Calculated properties

PtTi3 [P63/mmc] by DFT (PBEsol) → volume 16 Å³ per atom [experiment: PtTi3 (Pm-3n): volume = 15.91 Å³/atom (diffraction)]
MgCsSbBr6 [P312], under 3 GPa by PET-OMat-S (machine-learned potential) → volume 34 Å³ per atom